Calculated properties

With HSE03, we obtain for the (010) surface of Sb4Se3Te3 [C2/m] (film thickness 8.3 Å) a calculated smallest direct gap of 1.621 eV.
With PET-OMat-S (machine-learned potential), we obtain for the (10-10) surface of YAgPb [P-62m] (film thickness 6.5 Å) a surface energy of 1.02 J/m2.
With HSE06@PBE, we obtain for the (110) surface of LiSi2N3 [Cmc21] (4.6 Å film) a calculated smallest direct gap of 4.705 eV.
With PBEsol, we obtain for the (001) surface of zinc monosulfide (ZnS) [P42/mnm] (film thickness 15.2 Å) a calculated band gap of 2.36 eV. Experiment gives bulk ZnS (β, zincblende, F-43m) a band gap of 3.84 eV.
With PET-OMat-S (machine-learned potential), we obtain for AgInSn [P3m1] (remark: doubtful: it relaxed to a cell whose proportions differ from the given one's by over 8%) a formation energy of 0.03 eV/atom.
Calculations on a sheet of Ga4TeSe3 [P2/m] (1 layer) with PBE+D3(BJ) (remark: doubtful) yield an electron affinity of 3.79 eV.
Calculations on a sheet of BiSbSe2Te [R3m] (3 layers) with PBEsol+D3 (remark: doubtful) yield an electron affinity of 4.61 eV.
Calculations on Te_I in cesium dichloroiodate (CsICl2) [R-3m] (1 out of 8) with PBE0 (remark: doubtful) yield a calculated widest gap near the Fermi level of 1.733 eV.
With PBEsol, we obtain for the (10-10) surface of ThRh2 [P63/mmc] (film thickness 8.1 Å) a surface energy of 1.76 J/m2.
Calculations on the (11-20) surface of sodium ferrite (NaFeO2) [R-3m] (film thickness 8.6 Å) with r²SCAN (remark: doubtful) yield a work function of 3.33 eV.
Calculations on the (100) surface of CrCS [Pmn21] (5.8 Å film) with PBEsol (remark: doubtful) yield a density of states within about 0.2 eV of the Fermi level of 0.713 states/eV per atom.
With PBE+D4, we obtain for the (110) surface of orthorhombic tridymite (silicon(IV) oxide) [C2221] (film thickness 4.4 Å) an ionization potential of 8.54 eV. Experiment gives SiO2 (amorphous) an ionisation energy of 9.4 eV.
Calculations on Fe3Co4Ni5 [Pm] with PBEsol yield a lattice constant a of 4.913 Å, a lattice constant b of 3.508 Å and a lattice constant c of 7.759 Å.
Calculations on the (001) surface of B1 aluminium nitride (film thickness 4.0 Å) with r²SCAN yield a calculated smallest direct gap of 3.567 eV. As measured, AlN (F-43m) has a smallest direct gap of 5.93 eV (film, spectroscopic ellipsometry).
Calculations on Ga_Cu in copper cobalt sulfide (CuCo2S4) [I41/amd] (1 out of 4) with PBEsol yield a density of states within about 0.4 eV of the Fermi level of 0.339 states/eV per atom.
Calculations on GaPb3 [P63/mmc] with PBE yield a lattice constant a of 6.843 Å and a lattice constant c of 5.784 Å.
With revTPSS, we obtain for the (001) surface of galena (lead monosulfide) (film thickness 6.0 Å) an electron affinity of 2.67 eV. Experiment gives PbS (Fm-3m) an electron affinity of 4.6 eV (300 K).
With PBEsol, we obtain for the (100) surface of Ca4Bi2O [I4/mmm] (film thickness 11.8 Å) a surface energy of 0.93 J/m2.
Calculations on TiS [P63/mmc] with PBE yield a density of states within about 0.4 eV of the Fermi level of 0.567 states/eV per atom.
With PBEsol+D3(BJ), we obtain for wurtzite carborundum a calculated band gap of 2.15 eV. Experimentally, SiC (P63mc) has a band gap of 3.3 eV (2H, 298 K, indirect, approximate).
With rigid-ion Morse (force field), we obtain for MgZnSi2O6 [R3] a shear modulus (Hill average) of 73.38 GPa, a Young's modulus (Hill average) of 197.7 GPa, a highest zone-centre vibration of the computed cell of 918.5 cm⁻¹, an energy of mixing from ZnSiO3 and MgSiO3 in the R32 structure of -0.184 meV/atom, a Poisson's ratio (Hill average) of 0.347 and a longitudinal speed of sound in a polycrystal of 8.395 km/s.
Calculations on Sn2Re2AsS7 [P3m1] (closely spaced dopants) with PBE+D3(BJ) yield a density of states within about 0.4 eV of the Fermi level of 0.306 states/eV per atom and an interaction energy of the pair (negative for attraction) of 0.230 eV.
Calculations on the (100) surface of Pt2Si [I4/mmm] (7.9 Å film) with PBEsol yield a density of states within about 0.2 eV of the Fermi level of 0.528 states/eV per atom.
With LAK, we obtain for the (10-10) surface of Pb6S5Se [P-3m1] (7.4 Å film) (remark: doubtful: it includes the strain energy of another functional's geometry) a surface energy of 0.37 J/m2.